{"compound": "CsRbZn2SbP", "space_group": "P-3m1", "method": "HSEsol", "calculated energy gap [eV]": 0.43}
{"compound": "Ga2AlN3", "space_group": "P3m1", "system": "-2% biaxial strain in the (0001) plane", "measured": "Ga2AlN3 (alloy, P63mc): band gap 4.09 eV (film, photoluminescence peak)", "method": "hybrid DFT (HSE06)", "calculated energy gap [eV]": 3.90}
{"compound": "Y3Pd2In3", "space_group": "P-62m, No. 189", "system": "(0001) in-plane biaxial strain of -2.4%", "method": "r2SCAN+D3(BJ)", "calculated energy gap [eV]": 0.00}
{"compound": "Pb3SnSe4", "space_group": "C2/m", "system": "at 3 GPa", "method": "PBE0", "calculated energy gap [eV]": 0.70}
{"compound": "ReAu3Cu", "space_group": "C2/c", "system": "on the lattice of MnAu3Cu", "method": "hybrid DFT (HSE06)", "calculated energy gap [eV]": 0.00}
{"compound": "alpha-diniobium carbide", "space_group": "Pnma, No. 62", "measured": "NbC0.5 (alloy, orthorhombic): band gap 0 eV (a metal, no gap)", "method": "AM05", "calculated energy gap [eV]": 0.00}
{"compound": "Pt5PbGe", "space_group": "P4/mmm", "method": "HSEsol", "calculated energy gap [eV]": 0.00}
{"compound": "Ba4PbSeI2", "space_group": "P2/m", "method": "MS1", "calculated energy gap [eV]": 0.00}